CuRuTi2 [Fm-3m] was studied in BEEF-vdW, where its volume equals 14.7 Å3/atom.

Within r²SCAN, O5SiV2 [I41/amd] (-4.5% uniaxial strain along [001], other dimensions held) is found to have a magnetic moment of 0.50 Bohr magnetons per atom.

IrMoPd2 [Cmcm] was studied in r²SCAN, where its volume equals 14.7 Å3/atom.

CrGa [Cmcm] was studied in WC, where its computed band gap Eg equals 0.00 eV.

Within PBEsol+SOC, AlCo4Nb [F-43m] is found to have a computed band gap Eg of 0.00 eV.

Ni7Pt [Fm-3m] was studied in PBEsol+SOC, where its magnetic moment equals 0.59 Bohr magnetons per atom.

BaCu2O2 [I41/amd] was studied in r2SCAN+D3(BJ), where its volume equals 16.2 Å3/atom. Experiment gives BaCu2O2 (I41/amd) a volume of 16.48 Å³/atom (diffraction).

Within MACE-MPA-0 (machine-learned potential), ScTaN2O [Ima2] (remark: doubtful) is found to have a ΔHf of -1.93 eV per atom.